DFT results

* ScSi<sub>2</sub> (P2<sub>1</sub>/m): HISS volume 16.6 Å³/atom; vs expt.: ScSi2 (P6/mmm): volume 14.97 Å³/atom (diffraction)
* AuAg2 (Immm): r²SCAN density of states within about 0.2 eV of the Fermi level 0.242 states/eV per atom, mean Fermi velocity 12.87 10⁵ m/s, shear modulus (Hill average) 29.98 GPa, Young's modulus (Hill average) 83.03 GPa, Poisson's ratio (Hill average) 0.385, longitudinal speed of sound in a polycrystal 3.486 km/s
* CdHgZn<sub>2</sub>Se<sub>4</sub> (P-42m), sheared by +1.5% between the [110] and [001] axes: MACE-MPA-0 (machine-learned potential) (remark: without LO-TO splitting) highest zone-center phonon frequency 184 cm-1
* ZrIr<sub>2</sub>Fe (P4/mmm): MS-B86bl density of states within about 0.4 eV of the Fermi level 0.775 states/eV per atom, spin polarisation near the Fermi level -16.18 %, largest spin moment on one atom 1.966 μB
* Mg<sub>4</sub>ZnAl (I422): PET-OMAD-S (machine-learned potential) formation energy -0.02 eV/atom
* MgZnCd<sub>2</sub>Te<sub>4</sub> (Cm): DD-RSH-CAM calculated band gap 2.31 eV
* WNi<sub>2</sub> (Immm): vdW-DF-cx lowest optical phonon at the zone centre (negative if imaginary) 133.0 cm⁻¹
* Cu<sub>2</sub>MgSiSe<sub>2</sub>Te<sub>2</sub> (Fmm2): HSE volume 25.0 Å³/atom
* Sn<sub>3</sub>Se<sub>4</sub>TeS (Cm), constrained to the Pt<sub>3</sub>Se<sub>4</sub>TeS lattice: r2SCAN+rVV10 lowest optical phonon at the zone centre (negative if imaginary) 10.83 cm⁻¹
* Sc<sub>3</sub>Sb<sub>2</sub>Te (P-3m1): LDA formation energy -1.16 eV/atom
* Ga<sub>2</sub>AlN<sub>2</sub>Sb (P3m1): PET-MAD-S 1.6 (machine-learned potential) (remark: without LO-TO splitting) highest zone-center phonon frequency 733 cm-1
* zinc blende AlN, +3% equibiaxial strain in (001): HSE06+BSE refractive index at 589 nm with excitons 2.305; vs expt.: unstrained AlN (P63mc): refractive index 2.2